CaMgVI6 (P312) by r²SCAN+rVV10 → largest spin moment on one atom 2.654 μB
PdPt2Te6 (R-3) by PBEsol → formation energy -0.40 eV per atom
In2Ag2SnSb (P4mm) by LDA → density of states within about 0.2 eV of the Fermi level 0.359 states/eV per atom
K2Ag4BiAs (Pmm2) by optPBE-vdW → density of states within about 0.2 eV of the Fermi level 0.080 states/eV per atom
Ta2GaC (R-3m) by HSE06 (remark: doubtful: it includes the strain energy of another functional's geometry) → energy relative to the R3m structure 109.0 meV/atom
delafossite PtCoO2, +3% biaxial strain in (10-10), no Poisson relaxation by r2SCAN → mean Fermi velocity 6.231 10⁵ m/s, energy relative to the unstrained cell 37.09 meV/atom, mean in-plane stress, positive in tension 17.87 GPa
BaTcN3 (Cmcm) by HISS+SOC → volume 15.9 Å³ per atom
GaAl2N3 (Imm2) by HSE06 → volume 10.7 Å³ per atom
Sn2Ge4SiC (Fmm2) by PBEsol → volume 21.8 Å³ per atom
Zr3VC2N2 (P-6m2) by r²SCAN-L → volume 11.5 Å³ per atom
ScFe (Pm-3m) by LDA → formation energy -0.14 eV per atom
Cs4SiGeS6 (Cm), at 2 GPa by PBEsol → theoretical band gap 2.49 eV
CaMg2Ag2 (I4/mmm), (100)-plane biaxial strain: +1% by PBEsol → volume 22.9 Å³ per atom
Ti2MoPt (Fm-3m) by TM → theoretical band gap 0.00 eV
carbon dioxide (Pa-3) by rev-vdW-DF2 → volume 14.1 Å³ per atom [measured: volume 14.82 Å³/atom (150 K, diffraction)]
As4Te3 (R-3m) by PBEsol → density of states within about 0.2 eV of the Fermi level 0.090 states/eV per atom